r²SCAN+rVV10 gives the (02-21) surface of trigonal Cu2S (P-3m1, trigonal) a vacuum work function of 4.98 eV.
Boltzmann equation in r²SCAN+rVV10 gives Cs2Si2Te5 (P213) (temperature: 300) an average κ_L at 300 K (BTE, r2SCAN) of 0.20 W/m·K, a minimum over directions of the lattice thermal conductivity κ_l at 300 K from r2SCAN Boltzmann transport of 0.20 W/m·K, a max/min LTC anisotropy at 300 K (DFT-r2SCAN + BTE) of 1.00 and a mode-averaged phonon linewidth normalized by frequency at 300 K in r2SCAN with van der Waals corrections of 5.0 %.
DFT (r2SCAN) gives the (01-12) surface of rhombohedral ScTlO3 (R3c, rhombohedral) (remark: may be polar) an E_surf of 1.15 J/m2.
DFT (r2SCAN) gives HfSn3O8 (Pmmm) a density ρ of 7.50 g/cm³, an energy above the convex hull of competing phases of 14 meV per atom and a cohesive energy per atom of 5.58 eV per atom.
r²SCAN+rVV10 gives the (1 1 0) surface of chalcopyrite ZnSiAs2 an E_surf of 0.91 J/m2.
AMSET without the carriers' screening of phonons (r²SCAN's bands fitted to HSE06's, with spin-orbit coupling) predicts that rhombohedral ordered LiHf0.5Ti0.5RhGe0.5Si0.5 (R3m, rhombohedral) (temperature: 900, bands: hse06, carriers: holes, doping: 19) has a p-type Seebeck coefficient S (10¹⁹ cm⁻³, 900 K, AMSET) of 657 μV/K, a maximum p-type power factor at 900 K from AMSET of 73.7 μW/(cm K²), a (S²σ)_max for hole doping along the highest-PF axis (AMSET, T = 900 K) of 76.3 μW/(cm K²), a ratio of the maximum p-type power factor along the best axis to the worst-axis power factor at the same carrier concentration (AMSET, 900 K) of 1.1 and a maximum p-type thermoelectric figure of merit at 900 K (assumed κ_L) of 2.83.
r²SCAN, of the electrons alone, at long wavelengths predicts that orthorhombic Bi2Rb3SbF12 (Pna21, orthorhombic) has a real part of the refractive index of 1.613 and an optical birefringence of 0.039.
GLLB-SC predicts that orthorhombic TiTeSe2O8 (Ibca, orthorhombic) has a calculated ΔE_g (smallest vertical gap minus band gap, GLLB-SC) of 0.02 eV.
r²SCAN+rVV10 predicts that trigonal Mo11Zn5Li6N22 (P3m1, trigonal) has a polarization contrast in reflectance at 633 nm of 10 points.
DFT (r2SCAN) predicts that zircon VLuO4 has an elastic shear modulus of 58 GPa and a modulus of elasticity of 155 GPa.
r²SCAN+rVV10 predicts that Zn4Sn2SeS3Cl8 (P2/c) has a formation enthalpy of -1.08 eV per atom.
DFT (r2SCAN) predicts that fergusonite LuNbO4 (C2/c) has a magnetization M of 0.00 Bohr magnetons per atom.
Boltzmann equation in the hybrid HSE06 predicts that triclinic VSnGaO5 (P-1, triclinic) (temperature: 300) has a mean phonon Γ/ω (HSE06, 300 K) of 0.9 % and a proportion of lattice thermal conductivity due to interband phonon tunnelling at 300 K (Boltzmann transport, HSE06) of 1.35 %.
hybrid DFT (HSE06) gives Li2SrSiTe4 (Pnma) a calculated smallest direct band-gap energy E_g,dir of 2.55 eV.
r²SCAN+rVV10 gives hexagonal ZnKAs (P-6m2, hexagonal) a bulk modulus B of 38 GPa.
DFT (r2SCAN) predicts that rhombohedral BeB2N2 (R-3m, rhombohedral) has a mean atomic volume of 7.0 A^3/atom.
DFT (r2SCAN) predicts that tetragonal V5SiC2 (I4/mcm, tetragonal) has a product λ⟨ω²⟩ of EPC constant and mean square phonon frequency in r2SCAN, with any SOC correction of 569 meV² and an Allen-Dynes logarithmic average frequency ω_ln (r2SCAN, any SOC correction included) of 37.9 meV.
DFT (r2SCAN) predicts that Sc4SbS2 (Cmcm) has a magnetization M of 0.00 Bohr magnetons per atom.
r²SCAN+rVV10 gives orthorhombic Be3TeSe2 (Cmc21, orthorhombic) a density ρ of 4.61 g/cm³, an energy above the convex hull of competing phases of 31 meV per atom and a cohesive energy per atom of 4.01 eV per atom.
DFT (r2SCAN) gives hexagonal InNiO3 (P63/mmc, hexagonal) a mean atomic volume of 11.1 A^3/atom.
r²SCAN+rVV10 gives trigonal Au3PbRbSi2Te6 (P312, trigonal) a bulk modulus B of 22 GPa.
DFT-PBEsol predicts that ZnSc8Hf6N15 (C2/m) has a mean atomic volume of 11.2 A^3/atom.
r²SCAN+rVV10 predicts that rhombohedral ordered Sn0.5Ge0.5Te0.5Se0.5 (R3m, rhombohedral) has a mean atomic volume of 27.5 A^3/atom.
r²SCAN+rVV10, harmonic gives rhombohedral Ba2PI (R-3m, rhombohedral) (element: Ba) a softest optical mode frequency at the Γ point (r2SCAN, negative for an unstable mode) of 61 cm^-1, a highest zone-centre mode frequency from r²SCAN, neglecting LO–TO splitting of 211 cm^-1, a DFT (r2SCAN) frequency of the lowest-lying period-doubling lattice mode (imaginary taken as negative) of 34 cm^-1, a frequency of the leading phonon instability in r²SCAN (negative, 0 if no mode is unstable) of 0 cm^-1, a maximum phonon energy ħω_max (r²SCAN) of 248 cm^-1 and an average phonon frequency ⟨ω⟩ calculated with r2SCAN of 104 cm^-1.
DFT (r2SCAN) gives monoclinic Al13Co4 (C2/m, monoclinic) an elastic shear modulus of 74 GPa and a modulus of elasticity of 186 GPa.
DFT (r2SCAN) predicts that the (1 0 1) surface of anatase TiO2 (I41/amd, tetragonal) has a VBM depth below vacuum of 7.74 eV. When it is measured, the ionisation energy is 8.07 eV ((101) face, photoelectron spectroscopy).
a learned potential, on a structure that the potential relaxed and DFT didn't predicts that orthorhombic La3Ca2GeAs2N (Cmcm, orthorhombic) has a mean atomic volume of the structure optimised with a machine-learned potential and not with DFT of 24.21 A^3/atom, a MLFF formation energy E_form of the MLFF-optimised structure without DFT re-optimisation of -1.305 eV per atom and a MLIP energy above competing phases (MLIP-relaxed structure, no DFT relaxation) of 16 meV per atom.
DFT (r2SCAN) gives the (001) surface of Sc3CuAl7Ge (Pmmm) an E_surf of 1.40 J/m2.
DFT (r2SCAN) gives tetragonal RhMgGe (P4/nmm, tetragonal) an elastic shear modulus of 46 GPa and a modulus of elasticity of 121 GPa.
DFT (r2SCAN) predicts that the (1 0 2) surface of tetragonal GaBe2NiFe2 (P4/mmm, tetragonal) has a vacuum work function of 4.59 eV.
DFT (r2SCAN) gives the (01-15) surface of rhombohedral ZnAuCs (R-3m, rhombohedral) an E_surf of 0.32 J/m2.
DFT (r2SCAN) predicts that monoclinic NbIrRbO6 (P2, monoclinic) has a mean atomic volume of 15.3 A^3/atom.